Calculations on tetragonal FeMn3N4 [I-42m, #121] with DFT (r2SCAN) yield a volume of 11 Å³/atom.
With DFT (r2SCAN), we obtain for rhombohedral Sn6Pd5Mg4 [R3m, #160] a volume of 21 Å³/atom.
With DFT (r2SCAN), we obtain for hcp Tc [P6_3/mmc, #194] a volume of 14 Å³/atom. In the lab, it shows a volume of 14.30 Å³/atom (diffraction).
With DFT (r2SCAN), we obtain for orthorhombic NiCuSr2N2 [Pmmm, #47] a volume of 17 Å³/atom.
With r2SCAN+U+rVV10, we obtain for cubic VNaK2Cl6 [Fm-3m, #225] a volume of 25 Å³/atom.
Calculations on CoNi3Rh3 [P63/m] with DFT (r2SCAN) yield a volume of 12 Å³/atom.
Calculations on NaAgSnBr4 [Imma] with r2SCAN+rVV10 yield a volume of 31 Å³/atom.
Calculations on Ca2ScPuO6 [P21/c] with DFT (r2SCAN) yield a volume of 13 Å³/atom.
With DFT (r2SCAN), we obtain for monoclinic AlZn2Fe6 [C2/m, #12] a volume of 12 Å³/atom.
With r2SCAN+U, we obtain for Ni2Fe3Sb(PO4)6 [R3] a volume of 12 Å³/atom.
Calculations on rhombohedral Ba2BN2Cl [R-3m, #166] with DFT (r2SCAN) yield a volume of 24 Å³/atom.
With r2SCAN+rVV10, we obtain for rhombohedral AuK2Cs3As2 [R-3m, #166] a volume of 35 Å³/atom.